| Crystal | Symmetry | System | Method | Result | experiment |
|---|---|---|---|---|---|
| YAlN₂ (yttrium aluminum nitride) | P3m1, trigonal | - | DFT-PBEsol | ρ_calc 4.239 g/cm^3; mean NN distance 1.978 Å; length of lattice vector a 3.460 Å; cell length c 5.439 Å; mean Y-site bond distance (CN = 4) 2.187 Å | - |
| intermetallic NbRu₂Al | P4/mmm, tetragonal | - | SCAN | DOS within ~0.2 eV of E_F 0.287 states/eV per atom; mean Fermi speed 4.591 10⁵ m/s | - |
| RuO2 | P42/mnm | +1% uniaxial strain along [110] | DFT-PBEsol | ρ(300 K) 44 micro-ohm cm | unstrained RuO2 (rutile, P42/mnm): resistivity = 35 μΩ cm (single crystal, 295 K) |
| HfSiO | P4/nmm, tetragonal | - | PET-OMAD-S (machine-learned potential) | K_0 183 GPa | - |